With r2SCAN, we obtain for tetragonal Fe-Pt compound Fe$_3$Pt (space group I4/mmm, no. 139) a largest atomic moment of 3.13 μB, a magnetisation of 2.08 T, a size of the spin polarisation at Fermi level of 61 % and a lead of parallel spins over the best other order of 177 meV per magnetic atom. Experiment gives Fe0.75Pt0.25 (Pm-3m) a saturation moment per atom of 2.15 μB. Experiment gives Fe3Pt (Pm-3m) an ordered moment of 2.7 μB (for Fe).

Calculations on monoclinic CdNH$_3$I$_2$ (space group Cm, no. 8) with optB86b-vdW yield a volume of 20.7 Å³/atom.

Calculations on calcite calcium carbonate with r2SCAN+rVV10 yield a bulk modulus of 87 GPa. As measured, it has a bulk modulus of 70 GPa (calcite, from single-crystal elastic constants).

With r2SCAN, we obtain for tetragonal Pd-Cu-Au compound PdCu$_3$Au$_2$ (space group P4/nmm, no. 129) a density of 13.61 g/cm³, an energy above competing phases of -11 meV/atom, a cohesive energy of 3.89 eV/atom and a states at Fermi level of 0.25 per eV per atom.

With r2SCAN, we obtain for triclinic FeK$_3$Te$_2$O$_9$ (space group P$\bar{1}$, no. 2) a density of 4.35 g/cm³, an energy above competing phases of 3 meV/atom and a cohesive energy of 4.00 eV/atom.

With PBE, we obtain for hexagonal Ba$_2$NiSi$_3$ (barium nickel silicide) (space group P$\bar{6}$2m, no. 189) a magnetic moment of 0.00 μB/atom.

With PBE, we obtain for Ba2AsTe (space group R-3m) a formation energy of -1.25 eV/atom.

With r2SCAN, we obtain for YRu2Si2 (space group I4/mmm) a magnetic moment of 0.00 μB/atom.

With r2SCAN, we obtain for U3Mn2FeGe3 (space group Imm2) a density of 10.34 g/cm³, an energy above competing phases of 67 meV/atom, a cohesive energy of 4.63 eV/atom and a states at Fermi level of 0.81 per eV per atom.

With r2SCAN, we obtain for triclinic Zn$_2$P$_2$S$_6$ (zinc phosphorus trisulfide) (space group P$\bar{1}$, no. 2) a calculated excess of a free layer's least direct gap over its band gap of 0.40 eV, a depth of a free layer's highest filled level below the vacuum's of 6.44 eV, a step in the vacuum level across a free layer of 0.00 eV, a calculated excess of a free layer's band gap over the crystal's of 0.10 eV and a net moment of a free layer of 0 μB per nm².

With PBE, we obtain for cubic BaVO$_3$ (barium vanadium oxide) (space group Pm$\bar{3}$m, no. 221) a bulk modulus of 172 GPa.

Calculations on α-chromium oxyhydroxide (space group R3m, no. 160) with HSE06 yield a calculated band gap of 4.85 eV. In experiments on CrO(OH) (phase not stated), the optical gap is 3.0 eV (n-type inner layer of passive film on Cr, pH 8.5 buffer, photocurrent spectroscopy).

Calculations on monoclinic PO$_2$ (space group C2, no. 5) with PBE yield a volume of 20.8 Å³/atom.

Calculations on orthorhombic RbVBr$_3$ (rubidium vanadium bromide) (space group C222$_1$, no. 20) with r2SCAN+rVV10 yield a largest atomic moment of 2.51 μB, a magnetisation of 0.00 T and a lead of parallel spins over the best other order of -69 meV per magnetic atom. Measurements on RbVBr3 (P63cm) find an ordered moment of 1.53 μB (for V, neutron diffraction).

With r2SCAN+U, we obtain for monoclinic SrMnP$_2$O$_8$ (space group C2/m, no. 12) a density of 3.76 g/cm³ and an energy above competing phases of -14 meV/atom.

Calculations on tetragonal ZrV$_2$H$_6$ (zirconium vanadium hydride) (space group I4$_1$md, no. 109) with r2SCAN yield a formation energy of -0.34 eV/atom.

Calculations on monoclinic Na$_2$PtS$_3$ (sodium platinum sulfide) (space group C2/m, no. 12) with PBE yield a volume of 19.7 Å³/atom.

With r2SCAN, we obtain for hexagonal Ti$_2$AlB$_2$ (titanium aluminum boride) (space group P$\bar{6}$m2, no. 187) a magnetic moment of 0.00 μB/atom.

With r2SCAN+U, we obtain for tetragonal GdMnO$_4$ (gadolinium manganese oxide) (space group I4$_1$/amd, no. 141) a largest atomic moment of 6.88 μB, a magnetisation of 0.00 T and a lead of parallel spins over the best other order of -4 meV per magnetic atom.

With r2SCAN, we obtain for monoclinic Yb$_2$GeS$_4$ (space group P2$_1$/m, no. 11) a density of 5.81 g/cm³, an energy above competing phases of 110 meV/atom and a cohesive energy of 4.31 eV/atom.

With r2SCAN+U, we obtain for FeO (space group Immm) a largest atomic moment of 3.45 μB, a magnetisation of 0.00 T and a lead of parallel spins over the best other order of -53 meV per magnetic atom. When FeO (Fm-3m) is measured, the ordered moment is 4.03 μB (for Fe, for the composition Fe₀.₉₉O, at 8 K, by neutron diffraction, on a powder).

With r2SCAN, we obtain for rhombohedral CaPtC$_2$N$_2$ (space group R$\bar{3}$m, no. 166) a formation energy of -0.36 eV/atom.

With PBE, we obtain for γ-iron orthosilicate a magnetic moment of 1.14 μB/atom.

With r2SCAN+rVV10, we obtain for rhombohedral PbHfO$_3$ (lead hafnate) (space group R3c, no. 161) a density of 10.27 g/cm³, an energy above competing phases of 11 meV/atom and a cohesive energy of 6.48 eV/atom.

With r2SCAN, we obtain for tetragonal GaPdRhUGe (space group P4/nmm, no. 129) a formation energy of -0.69 eV/atom.

Calculations on W2Ni3Si (space group R-3m) with PBE yield a density of 12.88 g/cm³, an energy above competing phases of -5 meV/atom, a cohesive energy of 6.24 eV/atom and a states at Fermi level of 0.95 per eV per atom.

Calculations on MgNi2(BO3)2 (space group Pnn2) with r2SCAN+U yield a volume of 9.2 Å³/atom.

With r2SCAN+rVV10, we obtain for hexagonal Ti$_6$Nb$_2$Se (titanium niobium selenide) (space group P$\bar{6}$2m, no. 189) a volume of 17.1 Å³/atom.

With HSE06, we obtain for hexagonal potassium bismuthide (space group P6$_3$/mmc, no. 194) a calculated band gap of 0.48 eV.

With PBEsol+U+V, we obtain for calcite-type iron borate (element: Fe) a mean U by linear response of 6.19 eV, a mean V to the ligands by linear response of 0.97 eV and a d share of the valence-band top by PBEsol+U+V of 8 %.

With r2SCAN+U+rVV10, we obtain for hexagonal FeCsSiO$_4$ (space group P6$_3$, no. 173) a formation energy of -2.42 eV/atom.

With r2SCAN, we obtain for orthorhombic Li$_2$PbF$_6$ (lithium hexafluoroplumbate) (space group Fddd, no. 70) a density of 4.76 g/cm³, an energy above competing phases of 51 meV/atom and a cohesive energy of 3.83 eV/atom.